{"compound": "spinel magnesium ferrite", "method": "Meep, on r2SCAN with the gap of HSE06", "WGP extinction ratio at 248 nm [dB]": 2.8, "transmission of the wire grid at 248 nm [%]": 90}
{"compound": "SrMg6MnO8", "space_group": "P4/mmm", "method": "r2SCAN+U", "net spin moment [μB/atom]": 0.00}
{"compound": "In2NiY", "space_group": "Cmcm", "method": "r2SCAN with the coupling to phonons", "electronic specific heat coefficient γ calculated with r2SCAN [mJ/(mol K²)]": 4.77}
{"compound": "antiperovskite Ca3SnO", "space_group": "Pm-3m", "system": "temperature: 300, mass of: Sn, mass: 72.6", "method": "Boltzmann equation in r2SCAN, with Sn's mass set to 72.6", "r2SCAN Boltzmann-transport lattice thermal conductivity κ_lat at 300 K, averaged over x, y and z, with the mass of one element artificially changed [W m⁻¹ K⁻¹]": 7.74, "largest eigenvalue of κ_lat (r2SCAN, phonon BTE, T = 300 K, one element's mass altered) [W m⁻¹ K⁻¹]": 7.74, "lattice thermal conductivity along the least conductive direction at 300 K (BTE, r2SCAN, one element's atomic mass modified) [W m⁻¹ K⁻¹]": 7.74, "ratio of κph along the most conductive direction to that along the least conductive at 300 K with one element assigned a different mass (Boltzmann transport, r²SCAN meta-GGA)": 1.00, "r2SCAN BTE isotope-pure κph at T = 300 K, averaged over directions, with one element assigned a different mass [W m⁻¹ K⁻¹]": 8.02, "average phonon linewidth-to-frequency ratio at 300 K from the r2SCAN Boltzmann transport equation with the mass of one element modified [%]": 1.39}
{"compound": "Ca2P2Se6", "space_group": "P2_1/c", "method": "r2SCAN meta-GGA", "shear modulus μ [GPa]": 18, "Young's modulus of elasticity [GPa]": 45}
{"compound": "CrTeBr", "space_group": "Pmmn", "system": "temperature: 300, mass of: Te, mass: 32.1", "method": "Boltzmann equation in r2SCAN+rVV10, with Te's mass set to 32.1", "remark": "without scattering by electrons or spins; metallic, and in good metals electrons carry most of the heat; the lattice part leaves out scattering by electrons, so may be too high", "b-axis lattice thermal conductivity at 300 K (BTE, r2SCAN) with the atomic mass of one element changed [W m⁻¹ K⁻¹]": 6.87, "phonon thermal conductivity in the c direction at 300 K from the BTE with r2SCAN force constants and one element assigned a different mass [W m⁻¹ K⁻¹]": 1.10}
{"compound": "AuKSe2", "space_group": "P4/mbm", "method": "r2SCAN+rVV10", "V/N [Å^3/atom]": 26.9, "expt.": "volume 27.16 Å³/atom (diffraction)"}
{"compound": "chalcopyrite copper aluminum telluride", "method": "r2SCAN meta-GGA", "theoretical volume deformation potential aV of the bandgap [eV]": -5.62, "pressure derivative of the band gap [meV per GPa]": 100.2, "theoretical volume deformation potential of the minimum direct band gap [eV]": -5.66}
{"compound": "Ti2Ca3O7", "space_group": "Cmc2_1", "method": "HSE06+D3", "V/N [Å^3/atom]": 11.5}
{"compound": "Sr(N3)2", "space_group": "Fddd", "method": "DD-RSH-CAM with spin-orbit coupling", "theoretical band gap Eg [eV]": 6.96}
{"compound": "MnCd6O8", "space_group": "Fm-3m", "method": "r2SCAN+U", "ΔEf [eV atom⁻¹]": -1.44}
{"compound": "SnTi2O6", "space_group": "P-31m", "method": "r2SCAN meta-GGA", "theoretical band gap Eg [eV]": 2.39}
{"compound": "rubidium tetraperoxoniobate", "space_group": "I-42m", "method": "r2SCANh", "high-frequency relative permittivity": 2.60, "lowest optical phonon frequency at Γ [cm⁻¹]": 42, "highest zone-centre vibrational frequency including the LO shift [cm⁻¹]": 941}
{"compound": "CrIn3O6", "space_group": "R-3", "method": "Boltzmann equation in r2SCAN", "remark": "without scattering by spins", "ratio of maximum to minimum directional lattice thermal conductivity at 300 K from the Boltzmann transport equation with the r2SCAN functional": 1.18, "300 K lattice thermal conductivity (LTC) in the lowest-κ direction from r2SCAN Boltzmann transport calculations [W m⁻¹ K⁻¹]": 12.15, "BTE-calculated mean phonon thermal conductivity κph at 300 K using the r²SCAN functional [W m⁻¹ K⁻¹]": 13.64, "isotropically averaged lattice contribution to the thermal conductivity for a crystallite size of 20 nm at 300 K (DFT, r2SCAN) [W m⁻¹ K⁻¹]": 3.22}
{"compound": "Ti2Ge", "space_group": "P-62m", "method": "r2SCAN, from the Fermi surface", "mean intraband plasma frequency [eV]": 2.62}
{"compound": "VTi2O4", "space_group": "C2/c", "method": "r2SCANh", "V/N [Å^3/atom]": 11.1}
{"compound": "magnesium thioaluminate", "space_group": "Cccm", "method": "HSE06 hybrid DFT", "theoretical band gap Eg [eV]": 3.38, "expt.": "MgAl2S4 (Pnma): optical gap 4.33 eV (at 13 K, by optical absorption, on a single crystal)"}
{"compound": "Bi2Pb2Te4Se", "space_group": "P-3m1", "method": "r2SCAN's bands fitted to HSE06's (with spin-orbit coupling)", "HSE06 band gap of the underlying bands, including spin–orbit coupling [eV]": 0.16}
{"compound": "Pt4CsO8", "space_group": "R-3m", "method": "HSE06 hybrid DFT", "theoretical density [g/cm3]": 7.18, "signed distance to the hull of all other phases (positive above) [meV atom⁻¹]": 41}
{"compound": "Cu2BaO4", "space_group": "I4_1/a", "method": "r2SCAN+U", "compression modulus [GPa]": 113}
{"compound": "SmTaN2", "space_group": "P63/mmc", "method": "r2SCAN meta-GGA", "smallest principal value of ħω_p [eV]": 1.86, "ωp,mid/ωp,max (principal values)": 0.78, "solar absorptance of a flat surface [%]": 50, "visible light transmittance of a film 10 nm thick [%]": 21, "plasmonic quality factor −ε1/ε2 at 633 nm": 0.00, "reflectivity at 633 nm [%]": 50}
{"compound": "BaCuCdF7", "space_group": "P21/c", "method": "r2SCAN+U", "maximum local magnetic moment [Bohr magnetons]": 1.21, "Js [T]": 0.00, "min(E_non-FM) − EFM [meV per magnetic atom]": -1}
{"compound": "Zr2Hf2C3O", "space_group": "R-3m", "method": "r2SCAN meta-GGA", "ΔEf [eV atom⁻¹]": -1.52}
{"compound": "fingerite (V6Cu11O26)", "method": "r2SCAN+U, Reuss's bound at 300 K", "Reuss bound on the bulk modulus at T = 300 K calculated with r²SCAN+U [GPa]": 68.7}